Computed values

With PBEsol, we obtain for tetragonal WMoCuAl5 (space group P4/mmm) a lattice constant a of 3.753 angstrom, a unit-cell edge length c of 8.176 angstrom, a density ρ of 6.895 g/cc and a mean nearest-neighbor separation of 2.654 angstrom.

Calculations on B3 aluminum phosphide (-1.6% isotropic strain within the (110) plane) with GFN1-xTB (tight binding) yield a frequency of the lowest Γ-point optical mode (negative values denote imaginary frequencies) of 375.5 1/cm.

Calculations on tetragonal SrCu2As2 (space group I4/mmm) with MACE-MPA-0 (machine-learned potential) yield an atomic volume of 19.1 Å3/atom.

With PBE+D3(BJ), we obtain for CdCl2-type cadmium bromide (space group R-3m) (+3% [11-20] uniaxial strain) (remark: without LO-TO splitting) a maximum zone-center phonon frequency (no LO-TO splitting) of 157 1/cm.

In experiments on unstrained SrF2 (Fm-3m), the density is 4.2 g/cm³. Calculations on cubic SrF2 (space group Fm-3m) (-3.6% biaxial strain in the (001) plane) with PBEsol yield a density ρ of 4.548 g/cc, a mean nearest-neighbor separation of 2.463 angstrom, a minimum first-shell distance around Sr of 2.463 angstrom, a longest Sr bond length in the first coordination shell of 2.463 angstrom and an out-of-plane strain normal to (001) of 2.915 %.

Calculations on cubic AgCuIn (space group F-43m) with PBEsol yield a density ρ of 8.515 g/cc, a mean nearest-neighbor separation of 2.627 angstrom, a lattice constant a of 6.066 angstrom and a mean In-site bond distance (CN = 4) of 2.627 angstrom.

Calculations on antifluorite Li2Se (space group Fm-3m) with PBEsol on HSE06 bands+SOC yield an electron mobility (directional average, 300 K) of 119.6 cm2/V·s and a Tr(μh)/3 at T = 300 K of 28.61 cm2/V·s.

Calculations on tetragonal ordered Ga0.25Al0.75N (space group I-42m) (-4.5% isotropic strain within the (100) plane) with PBEsol yield an isotropic shear modulus μ (Hill approximation) of 104.0 GPa, an isotropic Young's modulus in the Voigt–Reuss–Hill (VRH) scheme of 272.1 GPa, a total energy per atom referenced to zero strain of 41.66 meV/atom, a mean in-plane normal stress in the tension-positive convention of -14.73 GPa and a Poisson's ratio from the Hill-averaged bulk and shear moduli of 0.308.

With PET-OMat-S (machine-learned potential), we obtain for cubic ordered Hf0.75Ti0.25N (space group Pm-3m) a heat of formation of -1.79 eV/atom.

Calculations on tetragonal TiTaRhAl (space group P4mm) with PBEsol yield a density ρ of 9.588 g/cc, a mean nearest-neighbor separation of 2.721 angstrom, a lattice constant a of 2.841 angstrom, a unit-cell edge length c of 7.696 angstrom and a mean Rh-site bond distance (CN = 12) of 2.750 angstrom.

Experiment gives LiF (Fm-3m) at ambient pressure a band gap of 14.2 eV (bulk). Calculations on griceite (lithium fluoride) (at 3 GPa) with HSE06 yield a calculated direct band gap of 11.97 eV.

Calculations on O3-lithium cobalt oxide (ε_biax = -3% in the (10-10) plane, all other strains zero) with PBEsol (remark: doubtful) yield a hole conductivity effective mass (directional harmonic mean) of 3.557 mₑ and a mean in-plane normal stress in the tension-positive convention of -12.96 GPa.

With PBEsol, we obtain for cubic ordered Mg0.25Zn0.75O (space group P-43m) an atomic volume of 11.8 Å3/atom.

With PBEsol, we obtain for tetragonal ordered Sc0.5In0.5N (space group P-4m2) (ε_biax = +2% in the (001) plane, all other strains zero) a total energy per atom referenced to zero strain of 10.33 meV/atom and a mean in-plane normal stress in the tension-positive convention of 5.688 GPa.

Experiment gives BPO4 (I-4) at ambient pressure a volume of 10.38 Å³/atom (diffraction). With PET-OMat-S (machine-learned potential), we obtain for cristobalite-like boron phosphate (at 4.5 GPa) an atomic volume of 10.2 Å3/atom.

Calculations on hexagonal platinum monogermanide (PtGe) (space group P6_3/mmc) (at the lattice parameters of PtSn) with PBEsol yield a mean nearest-neighbor separation of 2.731 angstrom and a mean Ge-site bond distance (CN = 6) of 2.742 angstrom.